First-principles data

| formula | space group | system | theory | remark | result | lab value |
|---|---|---|---|---|---|---|
| tetragonal MnFe₃Ni | I4mm, no. 107 | - | DFT (r2SCAN) | - | atomic volume 12.1 Å³/atom | - |
| rhombohedral ordered Mg₀.₈Cd₀.₂Te | R3m, no. 160 | - | HLE16 | - | effective mass of electrons 0.27 m0 | - |
| tetragonal IrPtSn₄ | P4/mmm, no. 123 | (101) slab, 11.1 Å film | DFT (r2SCAN) | - | density of electronic states g(E) within roughly 0.2 eV on either side of the Fermi level 0.254 states/eV per atom | - |
| BaPtGa | P4/nmm | (100) surface, 11.6 Å film | HSE12s | doubtful: it includes the strain energy of another functional's geometry | γ_surf 0.65 J/m^2 | - |
| tetragonal HfTiPdCu | P4mm, no. 99 | - | DFT (r2SCAN) | - | theoretical bandgap 0.00 eV | - |
| layered perovskite Sr₂MoO₄ | I4/mmm, no. 139 | - | DFT (LDA) | - | theoretical bandgap 0.00 eV | band gap = 0 eV (a metal, no gap) |
| Cd3Se2S | F222 | - | DFT (r2SCAN) | - | crystal density 5.265 g/cm^3; mean nearest-neighbour (NN) spacing 2.607 Å; mean S–neighbor distance (4 nearest neighbors) 2.565 Å | - |
| rhombohedral ordered Cd₀.₆Hg₀.₄Se₀.₂Te₀.₈ | R3m, no. 160 | (112̄0) slab, 6.8 Å film | PET-OMAD-S (machine-learned potential) | - | γ_surf 0.24 J/m^2 | - |